First-principles data

LiVSi2O6 in C2/c was studied in r2SCAN+D3(BJ), where its net magnetic moment equals 0.2 μB/atom.

The (100) facet of VCu2 in No. 139 (thickness t = 8.8 Å) was studied in AM05, where its net magnetic moment equals 0.2 μB/atom.

Cu2FeSnS4 in No. 121 was studied in PBEsol+SOC (remark: not the ground state), where its net magnetic moment equals 0.5 μB/atom.

The (110) facet of CoNiSi in No. 62 (thickness t = 5.9 Å) was studied in hybrid DFT (HSE06), where its net magnetic moment equals 0.6 μB/atom.

Within LDA+SOC, FeCuSb2Te2 in Pmc21 (remark: not the ground state) is found to have a net magnetic moment of 0.4 μB/atom.

MnPd4Al5 in No. 123 was studied in DFT (r2SCAN), where its net magnetic moment equals 0.3 μB/atom.

SmN in No. 225 was studied in optB86b-vdW+U, where its net magnetic moment equals 2.5 μB/atom. When it is measured, the net moment is 0.0175 μB/atom (roughly, with spin and orbital parts nearly cancelling).

Within hybrid DFT (HSE06), the (001) surface of Ti2CrCN2 in Immm (13.3 Å film) is found to have a net magnetic moment of 0.5 μB/atom.